We ran DFT-PBE on YSc2AlN4 (space group C2/m) (+2% biaxial strain in the (100) plane) and found that its cell volume per atom is 12.1 Å3/atom.
We ran SevenNet-0 (machine-learned potential) on In3PAsBi (space group #6) (-0.8% (001) biaxial strain) and found that its cell volume per atom is 31.5 Å3/atom.
When K4AgAuP2 (space group #8) is calculated with PET-MAD-S 1.6 (machine-learned potential), the cell volume per atom is 27.8 Å3/atom.
We ran WC on ordered Ta0.5Nb0.5P (space group #44) (+4.5% uniaxial strain parallel to [010]) and found that its cell volume per atom is 15.9 Å3/atom.
When InGa3N3Sb (space group #156) is calculated with GFN1-xTB (tight binding), the cell volume per atom is 15.6 Å3/atom.
We ran DFT-PBEsol on Co2InSb (space group #4) (-0.75% uniaxial strain parallel to [001]) and found that its cell volume per atom is 15.1 Å3/atom.
We ran DFT-PBEsol on Al2Au (space group #140) (+2.25% (110) biaxial strain) and found that its cell volume per atom is 17.4 Å3/atom. Experiment gives unstrained Al2Au (Fm-3m) a volume of 18.00 Å³/atom (diffraction).
When Mg2PbZnTe4 (space group #160) is calculated with MACE-MPA-0 (machine-learned potential), the cell volume per atom is 36.3 Å3/atom.
We ran optB88-vdW on La2WS6 (space group #148) (P = 3 GPa) and found that its cell volume per atom is 21.4 Å3/atom.
When Ti3Mo3Co7 (space group R3m) (+0.75% biaxial strain in the (11-20) plane) is calculated with EAM (force field), the cell volume per atom is 13.9 Å3/atom.
We ran MACE-MPA-0 (machine-learned potential) on Al4C2Ge (space group #160) (P = 9 GPa) (remark: doubtful: it relaxed to a cell whose proportions differ from the given one's by over 8%) and found that its cell volume per atom is 13.4 Å3/atom.
We ran SevenNet-0 (machine-learned potential) on MgCdZnO3 (space group P3m1) and found that its cell volume per atom is 13.8 Å3/atom.
When hexagonal GeSb4Te7 (space group P-3m1) is calculated with rev-vdW-DF2, the cell volume per atom is 31.6 Å3/atom.
When TaTi3Si4 (space group Pmmm) (-3% uniaxial strain along [001]) is calculated with DFT-PBEsol, the cell volume per atom is 14.5 Å3/atom.
We ran GFN1-xTB (tight binding) on CSi7 (space group #38) (+1% uniaxial strain parallel to [010]) and found that its cell volume per atom is 19.1 Å3/atom.
We ran DFT-PBEsol on SiWO4 (space group #65) and found that its cell volume per atom is 9.4 Å3/atom.
We ran PET-OMat-S (machine-learned potential) on ordered CoP0.5Sb0.5 (space group #187) and found that its cell volume per atom is 14.5 Å3/atom.
We ran PET-OMat-S (machine-learned potential) on Ta3VO10 (space group #6) and found that its cell volume per atom is 13.7 Å3/atom.
We ran DFT-PBEsol on ordered Si0.5Sn0.5 (space group #186) and found that its cell volume per atom is 26.9 Å3/atom.
When zinc-blende GaN (space group F-43m) is calculated with DFT-r2SCAN, the cell volume per atom is 11.4 Å3/atom. Experimentally, GaN (P63mc) has a volume of 11.52 Å³/atom (diffraction).
When zinc-blende AlP (space group F-43m) (-1.2% biaxial strain in the (110) plane) is calculated with TPSS, the cell volume per atom is 20.4 Å3/atom.
When Co3Ge2S2 (space group #166) (-1.2% uniaxial strain parallel to [0001]) is calculated with PET-OMat-S (machine-learned potential), the cell volume per atom is 13.9 Å3/atom.
We ran DFT-r2SCAN on LiZnSb (space group #129) and found that its cell volume per atom is 20.8 Å3/atom.
When 2H-Ag (-1.5% (11-20) biaxial strain) is calculated with rVV10, the cell volume per atom is 18.0 Å3/atom. In experiments on unstrained Ag (P63/mmc), the volume is 17.81 Å³/atom (diffraction).
When HfTiZr2O8 (space group #121) is calculated with DFT-PBE, the cell volume per atom is 11.2 Å3/atom.
We ran DFT-PBEsol on ScTiN2 (space group #123) (P = 10 GPa) and found that its cell volume per atom is 9.8 Å3/atom.
When Sr2HfSnO6 (space group #123) is calculated with MACE-MPA-0 (machine-learned potential), the cell volume per atom is 14.0 Å3/atom.
We ran DFT-PBEsol on Ta5SbAs3 (space group Cm) and found that its cell volume per atom is 18.5 Å3/atom.
When PbGe4 (space group #119) is calculated with DFT-PBEsol, the cell volume per atom is 26.2 Å3/atom.
When ZnSnN2 (space group #8) is calculated with DFT (LDA), the cell volume per atom is 13.2 Å3/atom.
When NbSiC2 (space group #186) is calculated with DFT-PBE, the cell volume per atom is 12.4 Å3/atom.
When cubic perovskite BaZrO3 (+1.6% (110) biaxial strain) is calculated with PET-OMAD-S (machine-learned potential), the cell volume per atom is 14.9 Å3/atom. When unstrained BaZrO3 (Pm-3m) is measured, the volume is 14.73 Å³/atom (diffraction).